Calculated properties

PBEsol gives a neutral Sr vacancy (5-fold site) in Sr5Ga5Bi (P-6m2) (33-atom cell) a density of states within about 0.4 eV of the Fermi level of 0.356 states/eV per atom.
PBEsol predicts that triclinic Ag₂AlGaSSe₃ (P1) has an onset of strong absorption (10 per μm) of 2.259 eV, a reflectance at 589 nm of 29.40 %, a refractive index at 589 nm of 3.339, an extinction coefficient at 589 nm of 0.301, a refractive index at 193 nm of 1.981 and an extinction coefficient at 193 nm of 2.061.
HISS predicts that Ba2ZnBi2 (Cmc21) has a calculated band gap of 0.50 eV.
PBEsol gives WRhNi6 (I4/mmm) an energy of formation of -0.05 eV per atom.
HSE06 predicts that a (112̄0)-oriented trigonal CNNb₂ surface (P3m1) (4.6 Å slab) has a density of states within about 0.2 eV of the Fermi level of 0.368 states/eV per atom.
r2SCAN predicts that a neutral Sr vacancy in SrAl2S4 (Cccm) (28-atom cell, from the pure elements) has a defect formation energy of 8.52 eV.
r2SCAN+D3(BJ) gives Ta incorporated on the Zr sublattice (Ta_{Zr}) in trigonal PtS₆SnZr (P3m1) (1 out of 4) (remark: doubtful) a net spin moment of the cell of 0.124 μB and a largest spin moment on one atom of 0.039 μB.
PET-OMAD-S (machine-learned potential) gives a neutral vacancy on the Te sublattice (V_{Te}) in hexagonal BaLaTe₂ (P6₃/mmc) (relative to the pure elements, supercell of 32 atoms) a defect formation energy of 3.23 eV.
HSE06 predicts that a (100)-oriented orthorhombic Au₂PRbSe₄ surface (I222) (12.8 Å slab) has an electron affinity of 2.92 eV.
optB88-vdW predicts that neutral interstitial Li (Liᵢ) in monoclinic In₇N₈Sc (C2/m) (relative to the pure elements, supercell of 32 atoms) (remark: doubtful: it includes the strain energy of another functional's geometry) has a defect formation energy of 2.46 eV.
HSE06 predicts that HfZrNb2Si2 (I4mm) has a density of states within about 0.2 eV of the Fermi level of 0.386 states/eV per atom.
HISS gives orthorhombic Al₆Co₃Ni₂Rh (Fmmm) a density of states within about 0.4 eV of the Fermi level of 0.193 states/eV per atom, a spin polarisation near the Fermi level of 15.49 % and a largest spin moment on one atom of 1.537 μB.
PBEsol gives Gd incorporated on the La sublattice (Gd_{La}) in tetragonal La₂O₂Pd (I4/mmm) (1 out of 10) a lattice constant a of 3.944 Å, a lattice constant c of 12.79 Å, a mean distance from the doped site to its 4 nearest neighbours of 2.265 Å and a change in volume per atom of 0.091 %.
HSE06 predicts that a (100)-oriented tetragonal AlBaGa₃ surface (I4mm) (13.6 Å slab) (remark: doubtful) has a density of states within about 0.2 eV of the Fermi level of 0.374 states/eV per atom.
PBEsol predicts that tetragonal In₅MgSe₈ (I4̄m2) has a density of states within about 0.4 eV of the Fermi level of 0.212 states/eV per atom.
PET-MAD-S 1.6 (machine-learned potential) predicts that a neutral vacancy on the Pd sublattice (V_{Pd}) (next to 8 Pd and 4 Sc) in tetragonal LaPd₆Sc (P4/mmm) (relative to the pure elements, supercell of 32 atoms) has a defect formation energy of 2.00 eV.
TASK predicts that a (0001)-oriented 9R Li surface (R3̄m) (14.9 Å slab) has a work function of 3.11 eV. Measurements on Li (Im-3m) find a work function of 2.93 eV.
r2SCAN+D3(BJ)-ATM gives a neutral Ag self-interstitial (Agᵢ) in monoclinic AgLa₂Y (C2/m) (relative to the pure elements, supercell of 32 atoms) a defect formation energy of 0.09 eV.
HSE06+D3(BJ) gives rhombohedral PSb (R3m) a calculated gap between filled and empty levels of 0.000 eV.
MACE-MPA-0 (machine-learned potential) predicts that cubic BaIn₂O₄ (Fd3̄m) has a bulk modulus of 100 GPa.
LDA gives Hg substituting for Al in CdAlAsSe (R3m) (1 in 7) (remark: doubtful: it includes the strain energy of another functional's geometry) a substitution energy of 2.08 eV.
HSE06 predicts that monoclinic HgMg₂Se₃ (Cc) has a lattice constant a of 7.373 Å, a lattice constant b of 12.77 Å, a lattice constant c of 7.396 Å, a density of 4.923 g/cm³, a mean distance to the nearest neighbour of 2.591 Å and a β of the conventional cell of 109.6 °.
HSE06 predicts that orthorhombic GeIr (Pnma) has a calculated band gap of 0.00 eV. In the lab, GeIr (Pnma) shows a band gap of 0 eV (a metal, no gap).
r2SCAN predicts that a (110)-oriented orthorhombic La₃NiPt₂Sn₂Zn surface (Amm2) (7.8 Å slab) has a mean distance to the nearest neighbour of 2.677 Å, a distance between the film's outermost nuclei of 7.287 Å and a shortest distance between two atoms of 2.367 Å.